First-principles data

| Crystal | Space group | measured | Theory | Remark | Formation energy [eV/atom] |
|---|---|---|---|---|---|
| layered perovskite Sr2RuO4 | - | - | MS2 | - | -2.20 |
| orthorhombic Mo2C | Pbcn | formation enthalpy = -52.3 kJ/mol (orthorhombic, 298 K) | PBE | - | -0.14 |
| α-MoO3 | Pnma | formation enthalpy = -180 kcal/mol | PBE0 | it relaxed far from the starting structure | -1.86 |
| hexagonal Ti5Si3 | P63/mcm | formation enthalpy = -592 kJ/mol (high-temperature direct synthesis calorimetry) | r2SCAN+D4 | - | -0.82 |
| cubic LaRu4Sb12 | Im-3 | - | PBEsol | - | -0.37 |
| marcasite-type RuSb2 | - | formation enthalpy = -50.39 kJ/mol (powder, high-temperature direct synthesis calorimetry) | revPBE+D3 | - | -0.30 |
| monoclinic LiAlSi2O6 | C2/c | formation enthalpy = -3054 kJ/mol (298.15 K, critical compilation of experimental data) | PBE0 | - | -2.91 |
| InN | - | formation enthalpy = -4.2 kcal/mol (298 K) | BEEF-vdW | - | 0.15 |
| tetragonal NdTe2 | P4/nmm | - | RPBE | - | -1.22 |
| A15 V3Ir | - | - | MS2 | - | -0.54 |
| orthorhombic RbCu2VS4 | Ama2 | - | B3LYP | - | -1.02 |
| scheelite-type BaWO4 | - | formation enthalpy = -2.942 eV/atom (298 K) | BEEF-vdW | - | -2.75 |
| cubic RbBH4 | F-43m | RbBH4 (Fm-3m): formation enthalpy = -246 kJ/mol, or -0.425 eV/atom (298 K) | PBE | - | -0.40 |
| IrO2 | P42/mnm | formation enthalpy = -243 kJ/mol (298 K, Barin thermochemical tables) | PBE | - | -0.79 |
| half-Heusler HfPdSn | F-43m | - | r2SCAN | - | -0.77 |
| CoP2 | P21/c | - | vdW-DF-cx | - | -0.63 |
| Pb3BiV3O12 | Cc | - | r2SCAN+rVV10 | - | -2.12 |
| L21 Ru2VGe | - | - | vdW-DF2 | - | -0.18 |
| thiospinel CuV2S4 | - | - | RPBE | - | -0.70 |
| pyrochlore La2Hf2O7 | Fd-3m | - | HSE06 | - | -3.69 |
| half-Heusler ZrCoSb | - | - | PBEsol | - | -0.82 |
| tetragonal Ca2MgSi2O7 | P-421m | formation enthalpy = -902.3 kcal/mol (akermanite, single crystal, 298 K) | B3LYP | - | -3.24 |
| tetragonal PdPb2 | I4/mcm | - | r2SCAN0 | - | -0.31 |
| cubic HfPtSn | F-43m | - | LAK | - | -1.00 |
| monoclinic BaNd2Ti3O10 | P21/m | - | r2SCAN+D4 | it relaxed far from the starting structure | -3.59 |
| CsOH | Cmc21 | CsOH (alpha): formation enthalpy = -416.73 kJ/mol (single crystal, 298.15 K, solution and hydrolysis calorimetry) | PBE0 | - | -1.31 |
| aragonite-type SrCO3 | - | formation enthalpy = -1220.1 kJ/mol (298 K) | optB88-vdW | - | -2.49 |
| orthorhombic CeRhAs | Pnma | - | r2SCAN | - | -1.26 |
| hexagonal ZrIrSn | P-62c | - | optB88-vdW | - | -0.76 |
| tetragonal PtHg2 | P4/mmm | formation enthalpy = -5.5 kcal/mol, or -0.0795 eV/atom | BLYP | - | 0.14 |
| TlCr5Se8 | C2/m | - | r2SCAN, corrected for spin-orbit coupling | - | -0.81 |
| rock-salt AgCl | Fm-3m | formation enthalpy = -127 kJ/mol (298.15 K) | r2SCAN | - | -0.64 |